First-principles data

Ca2NiCu (space group Amm2) was studied in MACE-MPA-0 (machine-learned potential), where its modulus of rigidity (Hill average) equals 22.33 GPa, its polycrystalline Young's modulus (Hill) equals 56.08 GPa, its Hill-averaged Poisson ratio equals 0.256, its polycrystalline longitudinal sound velocity equals 4.321 km/s, its aggregate shear-wave velocity VS equals 2.476 km/s and its Debye characteristic temperature from elastic data equals 287.7 K. Within DFT-r2SCAN, calcite-type cadmium carbonate (at 4.5 GPa) is found to have a cell length a of 4.941 angstrom, a lattice constant c of 15.77 angstrom, a calculated density of 5.153 g/cm^3, a nearest-neighbor distance averaged over all atoms of 1.484 angstrom, a minimum distance from Cd to its nearest neighbors of 2.272 angstrom and a longest Cd bond length in the first coordination shell of 2.272 angstrom. Experimentally, CdCO3 (R-3c) at ambient pressure has a = 4.92, c = 16.295 Å (powder XRD). Experimentally, CdCO3 (calcite type (otavite), R-3c) at ambient pressure has a density of 5.0265 g/cm³ (299 K, X-ray diffraction). Within DFT-HSE06, chalcopyrite AgGaSe2 (space group I-42d) is found to have a lowest optical-branch frequency at the BZ center (negative for an imaginary mode) of 30.86 cm-1. Within DFT-r2SCAN, ordered Hf₀.₅Ti₀.₅N (space group I4₁/amd) is found to have a calculated density of 9.910 g/cm^3, a nearest-neighbor distance averaged over all atoms of 2.187 angstrom, a cell length a of 4.403 angstrom, a lattice constant c of 8.794 angstrom and an average distance from the Ti site to its 6 nearest neighbors of 2.195 angstrom. Co2IrSi3 (space group P4/mmm) was studied in r²SCAN-L, where its volume per atom equals 11.5 A^3/atom. ordered PrZnAl₂Si₀.₅Ge₀.₅ (space group Amm2) was studied in DFT-HSE06, where its volume per atom equals 19.2 A^3/atom. CdZn5S3Se3 (space group P3m1) was studied in mBJ, where its effective mass of electrons equals 0.24 m_e. Zr₄HfRu intermetallic (space group P4/mmm) was studied in DFT-HSE06, where its volume per atom equals 21.1 A^3/atom. AlN₂Nb₄Si (space group P-6m2) was studied in DFT-r2SCAN, where its DOS near EF (about ±0.2 eV) equals 0.381 states/eV per atom. CuInSb (space group P4/nmm) was studied in DFT-PBEsol (remark: without LO-TO splitting), where its ω_max(Γ) equals 159 cm-1. Within DFT-PBEsol, PbSnSSe (space group R-3m) is found to have a bulk modulus of 57 GPa. Within SCAN, TaPt₂ intermetallic (space group I4/mmm) is found to have a volume per atom of 15.7 A^3/atom. When TaPt2 (Cmcm) is measured, the volume is 15.90 Å³/atom (diffraction). Within DFT-PBEsol, Hg₂LiS₂Se₂Tl (space group C2) is found to have a ΔHf of -0.41 eV per atom. Within HSE06+D3(BJ), ordered WS₀.₇₅Se₁.₂₅ (space group P3m1) is found to have a volume per atom of 18.1 A^3/atom. ordered PbS₀.₂₅Te₀.₇₅ (space group C2/m) (+1.5% uniaxial strain along [010]) was studied in GFN1-xTB (tight binding), where its volume per atom equals 28.1 A^3/atom. ordered GaAlTe₂.₅Se₀.₅ (space group Cm) was studied in r²SCAN+D3(BJ), where its calculated density equals 5.380 g/cm^3, its nearest-neighbor distance averaged over all atoms equals 2.570 angstrom, its cell length a equals 21.07 angstrom, its b equals 4.046 angstrom, its lattice constant c equals 6.593 angstrom and its conventional unit cell angle β equals 90.78 deg. C₂RbS₆Sc (space group R-3) was studied in r²SCAN+D3(BJ)-ATM (remark: doubtful), where its hole effective mass (harmonic mean over directions) equals 1.247 m_e. Within PBEsol+D3(BJ), RbKBr2F2 (space group Cmcm) (-1.5% biaxial strain in the (100) plane) is found to have a theoretical direct gap Eg,dir of 2.156 eV. NaAu₂AlF₆ (sodium gold aluminum fluoride) (space group R-3) was studied in WC, where its ΔHf equals -1.97 eV per atom. Within AM05, AuCu₄ intermetallic (space group I4/m) is found to have a ΔHf of -0.03 eV per atom. sodium trisulfide (space group Fdd2) was studied in DFT-r2SCAN, where its calculated density equals 1.844 g/cm^3, its nearest-neighbor distance averaged over all atoms equals 2.373 angstrom, its cell length a equals 10.46 angstrom, its b equals 21.48 angstrom and its average distance from the Na site to its 3 nearest neighbors equals 2.808 angstrom. Within PET-OMat-S (machine-learned potential), NbGa3 (space group I4/mmm) (+0.8% uniaxial strain along [001]) is found to have a total energy per atom referenced to zero strain of 0.747 meV per atom and a tension-positive uniaxial stress of 1.857 GPa. Within DFT-PBEsol, MgNbAl4 (space group F-43m) is found to have a DOS near EF (about ±0.2 eV) of 0.773 states/eV per atom, a modulus of rigidity (Hill average) of 68.68 GPa, a polycrystalline Young's modulus (Hill) of 169.3 GPa, a second-order elastic constant C11 of 214.2 GPa, a second-order elastic constant C12 of 51.09 GPa and a second-order elastic constant C44 of 61.21 GPa. NiAl5 (space group P-3m1) was studied in DFT-PBEsol, where its lowest optical-branch frequency at the BZ center (negative for an imaginary mode) equals 82.07 cm-1.